[DFT-r2SCAN] tetragonal Mo2N: formation energy from the elements = -0.32 eV/atom; vs measured: formation enthalpy = -81.89 kJ/mol (powder, 298 K, combustion calorimetry)
[DFT-HSE06] YSi2 (P6/mmm, #191) (remark: doubtful: it includes the strain energy of another functional's geometry): formation energy from the elements = -0.54 eV/atom
[HSE06+D3(BJ)] TiSe3 (Cmcm, #63) (remark: doubtful: it includes the strain energy of another functional's geometry): formation energy from the elements = -0.96 eV/atom
[DFT-HSE06] Li9Mg2GeO3 (P-3m1, #164) (remark: doubtful: it includes the strain energy of another functional's geometry): formation energy from the elements = -0.98 eV/atom